Formula, Space group, Case, Functional, Result, measured
TaLuSe4, "P2/c, monoclinic", -, DFT-HSE06, lowest optical-branch frequency at the BZ center (negative for an imaginary mode) 50.35 cm^-1, -
Bi2OS2, "Ibam, orthorhombic", [100]–[001] shear strain: +3%, HISS+SOC, calculated Eg^dir 2.073 eV, "unstrained Bi2OS2 (tetragonal layered, CeOBiS2 type, P4/nmm): band gap 0.99 eV (powder, diffuse reflectance)"
AlIn5P6, "P3m1, trigonal", -, PET-OMAD-S (machine-learned potential), "lowest optical-branch frequency at the BZ center (negative for an imaginary mode) 34.05 cm^-1; average lattice thermal conductivity at 300 K 29.00 W/(m·K); in-plane (⊥ c) lattice thermal conductivity at 300 K 31.59 W/(m·K); κL,c(300 K) 23.84 W/(m·K); isotopically pure lattice thermal conductivity κ_pure at 300 K, averaged over x, y and z 29.13 W/(m·K)", -
ZrNbN2, Pmmn, -, DFT (LDA), electronic density of states near the Fermi level (within about 0.2 eV) 0.399 states/eV per atom, -
BiK2LiF6, "R-3, rhombohedral", -, HISS, calculated Eg^dir 7.010 eV, -
In6PSb5, "C222, orthorhombic", [100]–[010] shear strain: +2.25%, DFT-PBEsol, lowest optical-branch frequency at the BZ center (negative for an imaginary mode) 36.52 cm^-1, -
Au2Ga2SSe3, C2, -, DFT-PBEsol, mean distance between the gold site and the 4 closest atoms 2.615 Å, -
Pb2Ag2Se3, "C2/m, monoclinic", -, DFT-PBEsol, average volume per atom 24.8 A^3/atom, -